DFT results

GaAl3PAs3 (Cm), -1.5% biaxial strain in the (010) plane by r2SCAN+D3(BJ) -> minimum optical phonon frequency ω_min at the Γ point (imaginary modes negative) 71.88 cm^-1, orientationally averaged electronic relative permittivity ε_r,∞ 8.512, isotropically averaged refractive index n(λ → ∞) 2.917
scheelite zirconium orthogermanate, +1.6% biaxial strain in the (100) plane by LDA (remark: without LO-TO splitting) -> maximum zone-center phonon frequency (no LO-TO splitting) 764 cm^-1; vs observed: unstrained ZrGeO4 (I41/a): highest zone-centre phonon 802 cm⁻¹ (powder, Raman spectroscopy)